First-principles data

As measured, In2S3 (tetragonal defect spinel, I41/amd) has a highest zone-centre phonon of 367 cm⁻¹ (Raman scattering). DFT-PBE gives rhombohedral In2S3 (space group R-3, No. 148) (remark: without LO-TO splitting) a maximum zone-center phonon frequency (no LO-TO splitting) of 306 cm⁻¹.
DFT-PBE gives rhombohedral LiF2H (space group R-3m, No. 166) (+1% biaxial strain in the (0001) plane) (remark: without LO-TO splitting) a maximum zone-center phonon frequency (no LO-TO splitting) of 1622 cm⁻¹.
PET-MAD-S 1.6 (machine-learned potential) predicts that In5AlAs6 (space group P-4m2) (remark: without LO-TO splitting) has a maximum zone-center phonon frequency (no LO-TO splitting) of 350 cm⁻¹.
In experiments on HfO2 (P21/c), the highest zone-centre phonon is 773 cm⁻¹ (Raman scattering). LAK predicts that t-HfO2 (remark: without LO-TO splitting) has a maximum zone-center phonon frequency (no LO-TO splitting) of 675 cm⁻¹.
PET-MAD-S 1.6 (machine-learned potential) predicts that trigonal Na2PtSi2 (space group P-3m1, No. 164) (remark: without LO-TO splitting) has a maximum zone-center phonon frequency (no LO-TO splitting) of 660 cm⁻¹.
PET-OMat-S (machine-learned potential) gives monoclinic Pt2Ni2SiGe3 (space group Pm, No. 6) (remark: without LO-TO splitting) a maximum zone-center phonon frequency (no LO-TO splitting) of 366 cm⁻¹.
In experiments on Si0.5Ge0.5 (diamond-type random alloy, Fd-3m), the highest zone-centre phonon is 490 cm⁻¹ (film, 300 K, Raman scattering). DFT-PBEsol gives SiGe (space group P3m1) (remark: without LO-TO splitting) a maximum zone-center phonon frequency (no LO-TO splitting) of 475 cm⁻¹.
DFT-PBEsol predicts that trigonal YCuTe2 (space group P3m1, No. 156) (+2.4% biaxial strain in the (10-10) plane) (remark: without LO-TO splitting) has a maximum zone-center phonon frequency (no LO-TO splitting) of 179 cm⁻¹.
DFT-PBE predicts that cubic PtZn2 (space group Fm-3m, No. 225) (remark: without LO-TO splitting) has a maximum zone-center phonon frequency (no LO-TO splitting) of 159 cm⁻¹.
DFT-r2SCAN predicts that orthorhombic SnGe (space group Pmma, No. 51) (+2.25% shear strain between [100] and [010]) (remark: without LO-TO splitting) has a maximum zone-center phonon frequency (no LO-TO splitting) of 239 cm⁻¹.
DFT-PBEsol predicts that a freestanding sheet of TiSnSe4 (-0.75% biaxial strain in its plane) (remark: without LO-TO splitting) has a maximum zone-center phonon frequency (no LO-TO splitting) of 275 cm⁻¹.
DFT-PBEsol gives cubic Ba2ZrTiO6 (space group Fm-3m, No. 225) (remark: without LO-TO splitting) a maximum zone-center phonon frequency (no LO-TO splitting) of 771 cm⁻¹.